Simulation summary

* GeIBr2 (space group C2/m): PET-OMat-S+D3(BJ) (machine-learned potential) bulk modulus B 7 GPa
* Cu2GaAlO4 (space group Pnnm): PET-OMAD-S (machine-learned potential) bulk modulus B 171 GPa
* Zr8Pt2AgAu (space group I4/mmm): PET-OMat-S (machine-learned potential) bulk modulus B 117 GPa
* InGa3PSb3 (space group P3m1): GAM bulk modulus B 39 GPa
* Mg3Co2Cu (space group Cmmm): PET-OMat-S (machine-learned potential) bulk modulus B 84 GPa
* ScVO4 (space group Cmcm): PBEsol bulk modulus B 87 GPa; vs expt.: ScVO4 (zircon, I41/amd): bulk modulus = 178 GPa (300 K, high-pressure powder XRD)
* MgBe4SSe4 (space group I-4m2): PET-MAD-S 1.6 (machine-learned potential) bulk modulus B 72 GPa
* Ca2Zn3Al (space group Cm): PBEsol bulk modulus B 52 GPa
* ordered Mg0.75Cd0.25O (space group P-6m2): PBEsol bulk modulus B 124 GPa
* TiSiC2 (space group R3m): LDA bulk modulus B 203 GPa
* HfTiNi2W2 (space group Imm2): HSE06 bulk modulus B 202 GPa
* MgLi2SnS4 (space group I-42m): MACE-MPA-0 (machine-learned potential) bulk modulus B 37 GPa
* MoCuAl2 (space group P4/mmm): PBEsol bulk modulus B 162 GPa
* Mg3Y3ZnSi2 (space group P-62m): PBEsol bulk modulus B 72 GPa
* Cd5HgS4Te2 (space group P1): Stillinger-Weber (force field) bulk modulus B 54 GPa
* Ag2NiAl3 (space group P4/mmm): HSE12s bulk modulus B 103 GPa